Calculated properties

Within HSE06@PBE, CaSnO2 (space group P4mm, No. 99) is found to have a calculated E_g (direct) of 2.410 eV.
Within LAK, beta-lead difluoride (+3% equibiaxial strain in (111)) is found to have a calculated E_g (direct) of 5.150 eV. When unstrained PbF2 (cubic, Fm-3m) is measured, the band gap is 5.0 eV.
Within HSE06, InAlPAs (space group Pmm2, No. 25) is found to have a calculated E_g (direct) of 1.919 eV.
cubic BaTiO3 (space group Pm-3m) was studied in optB86b-vdW, where its calculated E_g (direct) equals 1.843 eV. Experimentally, it has a band gap of 3.41 eV (thermal gap from high-temperature equilibrium conductivity (above 600 C), conductivity minimum vs PO2).
sodium lanthanum titanate (space group P4/mmm, No. 123) (+2% equibiaxial strain in (110)) was studied in PBE, where its calculated E_g (direct) equals 2.047 eV.
Within LDA, Ba2SnTiO6 (space group Fm-3m, No. 225) is found to have a calculated E_g (direct) of 2.943 eV.
HInO2 (space group Pmn21, No. 31) was studied in GW (G₀W₀@PBEsol), where its calculated E_g (direct) equals 3.393 eV. As measured, HInO2 (Pmn21) has an optical gap of 3.7 eV (at an unstated temperature, by diffuse reflectance, on a powder).
wurtzite MgTe (space group P63mc) (-1.2% biaxial strain in the (0001) plane) was studied in PBE, where its calculated E_g (direct) equals 2.406 eV. In experiments on unstrained MgTe (β, wurtzite, P63mc), the band gap is 3.49 eV (direct).
Na6Cl5Br (space group Cmmm, No. 65) (-1% equibiaxial strain in (010)) was studied in PBE0@PBE, where its calculated E_g (direct) equals 6.870 eV.
Within HSE06@PBE, Ge2O3 (space group Cmcm, No. 63) is found to have a calculated E_g (direct) of 3.446 eV.
Within LDA, SnSi3O8 (space group C2/m, No. 12) (uniaxial [010] strain of +1%) is found to have a calculated E_g (direct) of 2.937 eV.
Within PBE, Ga2PAs (space group P-4m2) is found to have a calculated E_g (direct) of 0.806 eV. Measurements on GaP0.5As0.5 (alloy, F-43m) find a smallest direct gap of 2.04 eV (polycrystal, 1e+17 carriers per cm³, 300 K, electroreflectance).
Within HSE06@PBE, t-hafnium dioxide (+2% equibiaxial strain in (001)) is found to have a calculated E_g (direct) of 6.242 eV. When unstrained HfO2 (phase not stated) is measured, the smallest direct gap is 5.9 eV.
Within PBE+D3(BJ), SiC3 (space group Imm2, No. 44) (uniaxial [100] strain of +3%) is found to have a calculated E_g (direct) of 1.420 eV.
LaCuZr2O6 (space group P4/mmm, No. 123) was studied in HSEsol, where its calculated E_g (direct) equals 2.596 eV.
rutile SnO2 (space group P42/mnm) (-1.6% biaxial strain in the (001) plane) was studied in HSE06@PBE, where its calculated E_g (direct) equals 3.034 eV. When unstrained SnO2 (P42/mnm) is measured, the band gap is 3.5 eV (approximate).
Within HSE06@PBE, an atomically thin sheet of Sb4S3SeTe2 is found to have a calculated E_g (direct) of 1.420 eV.
Within HSE06@PBE, an atomically thin sheet of magnesium diiodide (in-plane uniaxial ε = +0.8%, ⊥ shortest lattice translation) is found to have a calculated E_g (direct) of 5.071 eV.
brownmillerite Sr2In2O5 (space group Ima2) was studied in HSE06@PBE, where its calculated E_g (direct) equals 2.291 eV.
Within HSE06@PBE, Sn5Ge3O8 (space group Imm2, No. 44) (+0.75% equibiaxial strain in (001)) is found to have a calculated E_g (direct) of 1.216 eV.
PbAl2ZrSe6 (space group I-42m, No. 121) was studied in HSE06, where its calculated E_g (direct) equals 0.433 eV.
YIn4N5 (space group I4/m) was studied in mBJ, where its calculated E_g (direct) equals 1.851 eV.
Within GW (G₀W₀@PBEsol), In2Al2As2SbP (space group Pm, No. 6) (+2% equibiaxial strain in (100)) is found to have a calculated E_g (direct) of 0.770 eV.
Within PBE, M'-yttrium orthotantalate (space group P2/c, No. 13) (-0.8% equibiaxial strain in (001)) is found to have a calculated E_g (direct) of 4.394 eV. In the lab, unstrained YTaO4 (C2/c) shows a band gap of 5.0 eV (transmittance).
Within HSEsol, Hg2Ta2O7 (space group Fd-3m) is found to have a calculated E_g (direct) of 2.600 eV.
ScGaN2 (space group R-3m) was studied in PW91, where its calculated E_g (direct) equals 2.909 eV.
Within GW (G₀W₀@PBE), Al2PSb (space group R3m, No. 160) is found to have a calculated E_g (direct) of 1.235 eV.
Cu2O (space group Pn-3m) was studied in HSE06, where its calculated E_g (direct) equals 2.046 eV. When it is measured, the band gap is 2.2 eV (direct).
AGS (space group P-4m2, No. 115) was studied in HSE06+D3(BJ), where its calculated E_g (direct) equals 1.853 eV. In experiments on AgGaS2 (chalcopyrite, I-42d), the band gap is 2.7 eV (298 K).
Within revPBE, CaCuF3 (space group P2/m, No. 10) is found to have a calculated E_g (direct) of 2.499 eV.
SnNCl (space group P3m1) (-2% uniaxial strain along [1-100]) was studied in HSE06@PBE, where its calculated E_g (direct) equals 1.977 eV.
Within GW (G₀W₀@PBE), TiSnS4 (space group P3m1) is found to have a calculated E_g (direct) of 1.623 eV.